{"formula": "Hg5Se4Te", "sg": "R3m", "case": "+1.2% uniaxial strain along [0001]", "xc": "HSE06 hybrid DFT", "calculated band gap Eg [eV]": 0.00}
{"formula": "Ti3MoAl2", "sg": "#164", "xc": "r2SCAN meta-GGA", "ΔEf [eV per atom]": -0.43}
{"formula": "WTa2Mo3", "sg": "Cmm2", "xc": "SevenNet-l3i5 (machine-learned potential)", "remark": "without LO-TO splitting", "maximum zone-center phonon frequency (no LO-TO splitting) [cm^-1]": 216}
{"formula": "LaPdInGa2", "sg": "I-4m2", "xc": "DFT (PBEsol)", "ΔEf [eV per atom]": -0.67}
{"formula": "AuCuGa4", "sg": "#123", "xc": "r2SCAN meta-GGA", "ρ_calc [g/cm^3]": 8.626, "mean nearest-neighbour distance [angstrom]": 2.515, "a [angstrom]": 4.125, "c [angstrom]": 6.102, "average Au-site bond length (8 nearest neighbors) [angstrom]": 2.647}
{"formula": "Au3InAl2", "sg": "#123", "xc": "HSE12s", "mean atomic volume [Å^3/atom]": 18.1}
{"formula": "HfTiNi2W2", "sg": "Imm2", "xc": "HSE06 hybrid DFT", "N(E) within ~0.2 eV of EF [states/eV per atom]": 0.522}
{"formula": "La2LiZnSi2", "sg": "P-6m2", "case": "on the lattice of La2CuZnSi2", "xc": "r2SCAN meta-GGA", "N(E) within ~0.2 eV of EF [states/eV per atom]": 0.627, "unscreened plasma energy averaged over polarisation directions [eV]": 2.589, "in-plane Drude plasma frequency [eV]": 2.820, "Drude plasma energy ħω_p along the c axis [eV]": 2.051, "orientation-averaged ρλ product [10⁻¹⁶ Ω m²]": 23.84, "ab-plane ρ × λ [10⁻¹⁶ Ω m²]": 20.40}
{"formula": "K2TeO4", "sg": "I4/mmm", "xc": "SevenNet-l3i5 (machine-learned potential)", "C44 [GPa]": 18.10, "ν_VRH": 0.224, "longitudinal acoustic velocity (polycrystalline average) [km/s]": 5.054, "polycrystalline transverse sound velocity [km/s]": 3.013, "Debye temperature ΘD from the average sound velocity [K]": 395.6}
{"formula": "Fr5CuO2Te", "sg": "#123", "case": "-1% equibiaxial strain in (110)", "xc": "r2SCAN meta-GGA", "strain energy Es [meV/atom]": 0.772, "mean in-plane normal stress in the tension-positive convention [GPa]": -0.327}
{"formula": "Ti2FeIr2PdAl2", "sg": "#115", "case": "+2% (001) biaxial strain, out-of-plane dimension fixed", "xc": "HSE12s", "N(E) within ~0.2 eV of EF [states/eV per atom]": 0.376, "spin polarisation in the vicinity of the Fermi level [%]": 25.57, "highest spin magnetic moment among all atomic sites [μB]": 3.034}
{"formula": "MgSc2Se4", "sg": "#121", "case": "keeping the MgAl2Se4 lattice", "measured": "MgSc2Se4 (Fd-3m): optical gap = 2.3 eV (a weak edge, below a stronger one near 2.8 eV, at 295 K, from a Tauc plot of absorption, on a powder)", "xc": "DFT (PBEsol)", "calculated minimum direct band gap [eV]": 1.838}
{"formula": "CsK4H5", "sg": "#12", "case": "-1.5% equibiaxial strain in (001)", "xc": "r2SCAN meta-GGA", "remark": "without LO-TO splitting", "maximum zone-center phonon frequency (no LO-TO splitting) [cm^-1]": 776}
{"formula": "Al4NPSbAs", "sg": "I-4", "xc": "DFT (PBEsol)", "remark": "doubtful", "static dielectric constant κ": 14.3}
{"formula": "HgRhF6", "sg": "#148", "xc": "N12", "calculated band gap Eg [eV]": 0.00}
{"formula": "MgSb2F12", "sg": "#2", "xc": "HSE06+D3(BJ)", "CBM effective mass [m_e]": 0.77}